{"formula": "ordered Mg0.5Hg0.5S0.75Se0.25", "sg": "R3m", "case": "-3% biaxial strain in the (11-20) plane, other dimensions held", "xc": "MACE-MPA-0 (machine-learned potential)", "energy relative to the unstrained cell [meV/atom]": 16.95, "mean in-plane stress, positive in tension [GPa]": -3.676}
{"formula": "KCdSbBr6", "sg": "P312", "xc": "DFT (PBEsol)", "mean electronic relative permittivity": 3.883, "long-wavelength refractive index (mean over directions)": 1.971, "birefringence (extraordinary less ordinary index)": -0.222}
{"formula": "Cu2GaAlO4", "sg": "Pmma", "xc": "SG4", "mean electron mass [electron masses]": 0.54}
{"formula": "HgMgSe2", "sg": "P3m1", "xc": "r2SCAN meta-GGA", "lowest optical phonon at the zone centre (negative if imaginary) [cm⁻¹]": 18.98}
{"formula": "AgIr2CuAl4", "sg": "P4mm", "xc": "r2SCAN meta-GGA", "resistivity from phonons at 300 K (in the basal plane) [μΩ cm]": 16.34, "resistivity from phonons at 300 K (along c) [μΩ cm]": 11.22, "electron-phonon coupling constant λ": 0.291, "electrons' mean free path at 300 K [nm]": 16.03}
{"formula": "MgZrGa6", "sg": "P4/mmm", "xc": "HSE06 hybrid DFT", "calculated band gap [eV]": 0.00}
{"formula": "CdIn2SiN4", "sg": "I-42m", "case": "at 15 GPa", "xc": "DFT (PBEsol)", "lowest optical phonon at the zone centre (negative if imaginary) [cm⁻¹]": 112.6}
{"formula": "Ca3N2", "sg": "P-3m1", "expt.": "Ca3N2 (α, anti-bixbyite, Ia-3): band gap = 1.55 eV", "xc": "GW (G₀W₀@r2SCAN)", "calculated smallest direct gap [eV]": 2.930}
{"formula": "MgHgCd2Te4", "sg": "Cm", "xc": "PET-OMat-S (machine-learned potential)", "shear modulus (Hill average) [GPa]": 12.82, "Young's modulus (Hill average) [GPa]": 34.09, "highest zone-centre vibration of the computed cell [cm⁻¹]": 237.9, "Poisson's ratio (Hill average)": 0.330, "longitudinal speed of sound in a polycrystal [km/s]": 3.020, "transverse speed of sound in a polycrystal [km/s]": 1.522}
{"formula": "TiNbAu", "sg": "P4/nmm", "case": "at 4 GPa", "xc": "SCAN+rVV10", "calculated band gap [eV]": 0.00}
{"formula": "Zr2TiHfO8", "sg": "C222", "case": "on the lattice of Zr2TiGeO8", "xc": "GW (G₀W₀@r2SCAN)", "calculated band gap [eV]": 5.14}
{"formula": "MgTiRuIr", "sg": "F-43m", "case": "+1% biaxial strain in the (111) plane", "xc": "DFT (PBEsol)", "remark": "without LO-TO splitting", "top optical phonon [cm⁻¹]": 353}
{"formula": "AgAlSiO4", "sg": "I-4", "xc": "MACE-MPA-0 (machine-learned potential)", "remark": "without LO-TO splitting", "top optical phonon [cm⁻¹]": 927}
{"formula": "TiAuIn2", "sg": "P4/mmm", "case": "-2.4% uniaxial strain along [001]", "xc": "HSE12s+SOC", "density of states within about 0.2 eV of the Fermi level [states/eV per atom]": 0.463, "mean Fermi velocity [10⁵ m/s]": 5.062, "energy relative to the unstrained cell [meV/atom]": 3.231, "uniaxial stress, positive in tension [GPa]": -2.539}
{"formula": "Sr2PtP", "sg": "Amm2", "xc": "r2SCAN meta-GGA", "resistivity at 300 K [μΩ cm]": 105.3}
{"formula": "SrCu2Si2", "sg": "I4/mmm", "xc": "r2SCAN meta-GGA", "energy of formation [eV per atom]": -0.38}
{"formula": "alpha-ThSi2-type LaSi2", "sg": "I41/amd", "xc": "MACE-MPA-0 (machine-learned potential)", "volume [Å³ per atom]": 21.4}
{"formula": "ZrSn2S3Se3", "sg": "P3m1", "xc": "r2SCAN+D3(BJ)", "calculated band gap [eV]": 0.48}
{"formula": "VWPt2", "sg": "Cmmm", "xc": "HSE06 hybrid DFT", "density of states within about 0.2 eV of the Fermi level [states/eV per atom]": 0.456, "mean Fermi velocity [10⁵ m/s]": 5.376, "shear modulus (Hill average) [GPa]": 166.5, "Young's modulus (Hill average) [GPa]": 421.9, "Poisson's ratio (Hill average)": 0.267, "longitudinal speed of sound in a polycrystal [km/s]": 5.416}
{"formula": "Mg3In2O6", "sg": "R3m", "xc": "PET-MAD-S 1.6 (machine-learned potential)", "bulk modulus [GPa]": 134}
{"formula": "LiYPdGe", "sg": "F-43m", "xc": "DFT (PBEsol)", "elastic constant C44 [GPa]": 56.72, "Poisson's ratio (Hill average)": 0.308, "longitudinal speed of sound in a polycrystal [km/s]": 4.760, "transverse speed of sound in a polycrystal [km/s]": 2.506, "elastic Debye temperature [K]": 326.4}
{"formula": "Ag2CdZrS4", "sg": "I-42m", "xc": "DFT (PBEsol)", "lowest optical phonon at the zone centre (negative if imaginary) [cm⁻¹]": 30.27}
{"formula": "ZnO", "sg": "F-43m", "expt.": "ZnO (P63mc): volume = 11.80 Å³/atom (diffraction)", "xc": "HSE06 hybrid DFT", "volume [Å³ per atom]": 11.9}
{"formula": "SnSiGe2", "sg": "C2/m", "xc": "r2SCAN meta-GGA", "lattice constant a [Å]": 13.72, "lattice constant b [Å]": 4.111, "lattice constant c [Å]": 7.146, "density [g/cm³]": 4.883, "mean distance to the nearest neighbour [Å]": 2.461, "β of the conventional cell [°]": 99.84}